## Sc4Ag2ZnGa (R-3m), (11-20) surface, 4.7 Å film
SOGGA results
density of states within about 0.2 eV of the Fermi energy: 1.317 states/eV per atom

## Al₃B₂P₃As₂ (R3m), neutral missing Al atom (VAl) (next to 4 P), 70 atoms per supercell, pure elements as reference
r2SCAN+D3(BJ) results
remark: doubtful: it includes the strain energy of another functional's geometry
formation energy E_f: 4.0 eV

## Ba₂Sr₂Zn intermetallic (I4/mmm), (001)-oriented surface, 13.4-Å-thick slab
DFT (r2SCAN) results
work function Φ: 2.7 eV

## Ta₃C₂N (Ama2)
rVV10 results
remark: doubtful: it includes the strain energy of another functional's geometry
E_form: -0.5 eV/atom

## tantalum niobium nitride (TaNb₇N₅) (Amm2), neutral missing Nb atom (VNb) (site 4 of 4), 26 atoms per supercell, pure elements as reference
BEEF-vdW results
remark: doubtful: it includes the strain energy of another functional's geometry
formation energy E_f: 2.1 eV

## Ti10PtSb5 (I422), neutral Ti vacancy (6-fold site), 32-atom cell
DFT (LDA) results
density of states within about 0.4 eV of the Fermi energy: 1.066 states/eV per atom

## scheelite lanthanum niobate
DFT-PBEsol results
calculated energy band gap: 4.1 eV
lab value: LaNbO4 (monoclinic fergusonite, C2/c): band gap = 4.35 eV (powder, UV-vis diffuse reflectance)

## Ir₈Co intermetallic (I4/mmm)
MACE-MPA-0 (machine-learned potential) results
lowest ω_opt(Γ) (< 0 if imaginary): 108.4 cm⁻¹